- Y₃Ni₅Si in Imma: DFT-r2SCAN volume 16.3 Å³ per atom
- SrAuAl₂ in Cmcm: DFT-r2SCAN volume 22.6 Å³ per atom
- Gd6PuO12 in R-3: DFT-r2SCAN volume 14.6 Å³ per atom
- SrCuHg2F8 in P-1: r2SCAN+U volume 14.3 Å³ per atom
- ZnNpF₆ in Fm-3m: r2SCAN+U volume 18.4 Å³ per atom
- WCrRh6 in P-6m2: DFT-r2SCAN volume 13.8 Å³ per atom
- Ta13Mo3 in Amm2: DFT-r2SCAN volume 17.5 Å³ per atom
- Hf₂ZrGa₂ in P4/mbm: DFT-r2SCAN volume 19.4 Å³ per atom
- LaCo3Ga2 in P6/mmm: DFT-r2SCAN volume 15.5 Å³ per atom
- YCuOS in Pmmn: DFT-r2SCAN volume 17.1 Å³ per atom
- InTi3Se6 in R-3: r2SCAN+rVV10 volume 25.5 Å³ per atom
- Ba5GeSb2 in Pnma: r2SCAN+rVV10 volume 40.6 Å³ per atom
- ZrCo₄Zn₈ in I4/mmm: DFT-r2SCAN volume 13.5 Å³ per atom
- Rb₃Ho(PO₄)₂ in P-3m1: DFT-r2SCAN volume 16.1 Å³ per atom
- LiLa2AsO6 in C2/m: DFT-r2SCAN volume 11.4 Å³ per atom
- Y₅Ir₃ in P4/ncc: DFT-r2SCAN volume 23.6 Å³ per atom
- La₂GeSe in Pmmn: r2SCAN+rVV10 volume 29.6 Å³ per atom
- C₁₆H₁₆N₂O₂Pd in P2₁/c: r2SCAN+rVV10 volume 8.9 Å³ per atom
- K₂NaPuO₅ in Immm: DFT-r2SCAN volume 17.3 Å³ per atom
- filled skutterudite GdFe₄P₁₂: DFT-r2SCAN volume 13.8 Å³ per atom [experiment: volume = 13.93 Å³/atom (diffraction)]
- Rb₃Pb₂I₂Br₅ in I4/mmm: r2SCAN+rVV10 volume 42.2 Å³ per atom
- Co₅O₈ in C2: r2SCAN+U volume 9.9 Å³ per atom
- SrPd₃Au₂ in P6/mmm: DFT-r2SCAN volume 19.7 Å³ per atom
- Cs₃Pb₂I₃Cl₄ in Immm: r2SCAN+rVV10 volume 43.7 Å³ per atom
- neodymium(III) formate in R3m: DFT-r2SCAN volume 10.2 Å³ per atom [experiment: volume = 10.12 Å³/atom (296 K, diffraction)]
- NbMoBr6Cl4 in P1: r2SCAN+U+rVV10 volume 28.5 Å³ per atom
- Y₄Bi₂AsP in P2/m: r2SCAN+rVV10 volume 27.1 Å³ per atom
- Ta₂Mo in Cmcm: DFT-r2SCAN volume 17.1 Å³ per atom
- RbMnSn₂I₈ in P-1: r2SCAN+U+rVV10 volume 39.7 Å³ per atom
- MgHf₃Pd₄ in P4/mmm: DFT-r2SCAN volume 17.7 Å³ per atom
- Sr₃SnBi₄ in Pmn2₁: r2SCAN+rVV10 volume 33.4 Å³ per atom
- Y₆Co₂Au in Immm: DFT-r2SCAN volume 24.7 Å³ per atom